Calculated properties

Compound; Space group; System; Functional; Remark; Result; observed
Ag₂CdSiSSe₃ (010); Cm, monoclinic; 4.1 Å thick film; HISS; -; calculated energy band gap 3.22 eV; -
Sn₂HfF₈; C2/m, monoclinic; -; r²SCAN+rVV10; doubtful: it includes the strain energy of another functional's geometry; formation energy -3.18 eV/atom; -
KCaBiI₆ (11-20); P312, trigonal; 11.8 Å thick film; HSE; -; "average nearest-neighbor distance 3.068 Å; extent of the slab's atomic coordinates along the surface normal 11.38 Å; shortest interatomic contact 2.920 Å"; -
PdAuIn (11-20); R-3m, rhombohedral; 4.4 Å thick film; HSE; -; work function Φ 4.37 eV; -
CaCu₃O₄; Pm-3n, cubic; neutral Ca vacancy defect (Vac_Ca), 32-site supercell; HSEsol; -; density of states within about 0.4 eV of the Fermi energy 0.296 states/eV per atom; -
cesium hydride; P6₃/mmc, hexagonal; -; DFT-LDA; -; V/N 27.2 Å^3/atom; CsH (Fm-3m): volume 32.40 Å³/atom (diffraction)
NaBa₃Ru₂O₉; P-3m1, trigonal; -; GGA-PBEsol; -; density of states within about 0.4 eV of the Fermi energy 0.602 states/eV per atom; -
BiSnO2Br; Fmm2; -; MACE-MPA-0 (machine-learned potential); -; formation energy -1.36 eV/atom; -